crystal	symmetry	theory	result	measured
LiBaB9O15	R-3c	HSEsol	calculated energy gap 7.42 eV	-
cerium monosilicide	Pnma, orthorhombic	HSE	E_form -0.88 eV per atom	-
SrB4O7	Pmn21	optB88-vdW	V/N 8.5 Å³/atom	volume = 8.42 Å³/atom (diffraction)
GeIn2Na2Se6	Cc, monoclinic	r2SCANh	unit cell dimension a 12.712 Å; cell parameter along the b axis 8.259 Å; length of lattice vector c 12.921 Å; unit-cell angle β 108.50 °	-